With optB86b-vdW, we obtain for a nanosheet of GeBiSbTe₄ (R3m) (1 layer) an ionization potential of 5.15 eV. With DFT-r2SCAN, we obtain for calcium molybdate (001) (I4₁/a) (13.8 Å film) an ionization potential of 7.73 eV. Calculations on the (100) surface of orthorhombic MgSiN2 (Pna21) (5.3 Å film) with PBEsol+D3 yield an ionization potential of 4.77 eV. Calculations on the (100) surface of SiGe (Ama2) (9.8 Å film, hydrogen-capped) with SCAN yield an ionization potential of 4.67 eV. Experimentally, CuInSe2 (I-42d) has an ionisation energy of 5.65 eV (single crystal, (011) face, photoelectron spectroscopy). With DFT-r2SCAN, we obtain for chalcopyrite copper indium diselenide (110) (8.2 Å film) an ionization potential of 5.16 eV. Calculations on MgZnSe₂ (112̄0) (P3m1) (8.3 Å film) with PBE+D3(BJ) yield an ionization potential of 6.09 eV. Calculations on a nanosheet of bismuth sulfide (R3̄m) (2 layers) with HSE06@PBE yield an ionization potential of 6.53 eV. With DFT-PBE, we obtain for the (100) surface of Ga5P3As2 (I-4m2) (4.0 Å film) an ionization potential of 5.28 eV.